Computed values

Calculations on a neutral P-site vacancy (V_{P}) in GaAlPSb (R3m) (28-atom supercell, elemental reference states) with PBE yield a formation energy of 2.50 eV.
With PBEsol, we obtain for Mg substituting for In (site 4 of 6) in In3As2Sb (P1) (1 in 12) a lattice constant a of 4.301 Å, a lattice constant b of 7.719 Å, a lattice constant c of 11.70 Å, a mean distance from the doped site to its 4 nearest neighbours of 2.684 Å and a change in volume per atom of -0.727 %.
With PBEsol, we obtain for the (100) surface plane of D022-TiGa3 (d_slab = 5.6 Å) a theoretical band gap of 0.00 eV. Measurements on bulk TiGa3 (tetragonal, I4/mmm) find a band gap of 0 eV (a metal, no gap).
With PBEsol, we obtain for cubic Sr2NiWO6 (Fm-3m) (remark: doubtful) a highest zone-centre vibration of the computed cell of 843.4 cm⁻¹.
Calculations on a substitutional N impurity at the C site (N_{C}) (next to 6 Mo) in tantalum niobium molybdenum carbide TaNbMo2C2 (P3m1) (8.33% N doping) with LDA yield a lattice constant a of 3.063 Å, a lattice constant c of 18.90 Å, a mean distance from the doped site to its 6 nearest neighbours of 2.095 Å and a change in volume per atom of -0.034 %.
Calculations on the (100) surface plane of cadmium zinc telluride Cd2ZnTe3 (I-4m2) (d_slab = 6.7 Å) with PET-OMat-S (machine-learned potential) yield a surface energy of 0.22 J/m2.
With r2SCAN, we obtain for a neutral P-site vacancy (V_{P}) in indium phosphide InP (cell size N_atoms = 32) (remark: doubtful) a net spin moment of the cell of 0.332 μB and a largest spin moment on one atom of 0.024 μB.
With vdW-DF2, we obtain for the (0001) surface of Sc2O3 (R-3c) (9.4 Å film) a theoretical band gap of 4.11 eV. When bulk Sc2O3 (cubic, Ia-3) is measured, the band gap is 6.0 eV.
With PBE, we obtain for a neutral Li-on-Nb antisite in Li2TaNbO6 (R3) (40-atom cell) a net spin moment of the cell of 4 μB and a largest spin moment on one atom of 0.757 μB.
Calculations on a neutral Ta-site vacancy (V_{Ta}) (site 1 of 2) in tantalum niobium carbide Ta3NbC4 (R-3m) (cell size N_atoms = 32) with r2SCAN yield a density of states within about 0.4 eV of the Fermi level of 0.304 states/eV per atom.
With PBE, we obtain for a neutral S-site vacancy (V_{S}) (site 1 of 2) in a sheet of Zr2S2SeTe (36-atom supercell, elemental reference states) a formation energy of 3.16 eV.
Calculations on an ultrathin sheet of Sb4S3Se3 with HSE06 yield a theoretical band gap of 1.38 eV.
With PET-MAD-S 1.6 (machine-learned potential), we obtain for the (10-10) surface plane of lead cadmium sulfide PbCdS2 (R-3m) (d_slab = 3.5 Å) a surface energy of 0.50 J/m2.
With CHGNet 0.3.0 (machine-learned potential), we obtain for the cadmium telluride CdTe a volume of 36.5 Å³/atom. Measurements on it find a volume of 34.01 Å³/atom (diffraction).
With PET-OMAD-S (machine-learned potential), we obtain for the (110) surface plane of In2PAs (I-42d) (d_slab = 4.2 Å) a surface energy of 0.53 J/m2.
Calculations on the (11-20) surface plane of tin silicide SnSi3 (P3m1) (H-terminated 4.0 Å slab) with r2SCAN yield a surface energy relative to the bulk and H2 molecules of 0.149 J/m².
With HSE06@PBE, we obtain for the (110) surface plane of sodium sulfide Na2S (Fm-3m) (d_slab = 15.8 Å) a theoretical smallest direct gap of 3.443 eV.
With PBE, we obtain for Ga substituting for Cd (site 1 of 2) in Cd2Zn3S5 (Cm) (1 in 6) (remark: doubtful: the moment doesn't fit the electron count, so bands are partly filled on this k-mesh) a net spin moment of the cell of 0.778 μB and a largest spin moment on one atom of 0.166 μB.
Calculations on Au substituting for Ge (site 1 of 2) in SnGe2SeTe2 (Cm) (1 in 8) with PBEsol yield a substitution energy of 0.68 eV.
Calculations on the tantalum niobium phosphide TaNbP2 (Cm) with PBEsol yield a lattice constant a of 11.77 Å, a lattice constant b of 3.309 Å and a lattice constant c of 9.956 Å.
With LDA, we obtain for a substitutional Te impurity at the S site (Te_{S}) in Pd2Se3S (P21) (on 1 of 4 sublattice sites) (remark: doubtful) a density of states within about 0.4 eV of the Fermi level of 0.329 states/eV per atom.
Calculations on a neutral interstitial Cu atom (Cu_{i}) in GaB2As3 (P3m1) (cell size N_atoms = 24) with PBEsol yield a theoretical gap between filled and empty levels of 0.000 eV.
Calculations on a substitutional B impurity at the Si site (B_{Si}) (next to 4 N) in melilite-type La2Si3N4O3 (8.33% B doping) with PBEsol yield a lattice constant a of 7.714 Å, a lattice constant c of 5.105 Å, a mean distance from the doped site to its 4 nearest neighbours of 1.593 Å and a change in volume per atom of -1.290 %.
Calculations on a substitutional In impurity at the Sn site (In_{Sn}) (next to 4 Sn) in Sn5Ge3Si2 (Cm) (on 1 of 15 sublattice sites) with SCAN (remark: doubtful: it includes the strain energy of another functional's geometry) yield a substitution energy of -0.06 eV.
Calculations on the (11-20) surface of Mg2SSe (P3m1) (6.2 Å film) with HSE06 yield a theoretical band gap of 3.78 eV.
With PBE, we obtain for Zn substituting for Al in 2H-AuAlO2 (P63/mmc) (1 in 8) a substitution energy of 4.46 eV.
Calculations on the (10-10) surface of L11 NiCu (R-3m) (5.7 Å film) with PBEsol yield a density of states within about 0.2 eV of the Fermi level of 1.111 states/eV per atom and a largest spin moment on one atom of 0.629 μB.
Calculations on a neutral Ti-on-Mg antisite in MgTiCo6C2 (P4/mmm) (40-atom cell, from the pure elements) with SevenNet-0 (machine-learned potential) yield a formation energy of -0.90 eV.
Calculations on a (10-10) film of Zn (about 12 Å thick) with LDA yield a density of states within about 0.2 eV of the Fermi level of 0.284 states/eV per atom.
Calculations on the (010) surface of monoclinic NaOH (P21/m) (8.4 Å film) with r2SCAN+D4 yield an electron affinity of 1.18 eV.
Calculations on the (001) surface plane of Al-Cu compound Al2Cu (P2/m) (d_slab = 13.1 Å) with PBEsol yield a work function of 4.26 eV.
With PBE, we obtain for the zirconium molybdenum telluride ZrMoTe8 (P422) (remark: doubtful: it includes the strain energy of another functional's geometry) a formation energy of -0.32 eV/atom.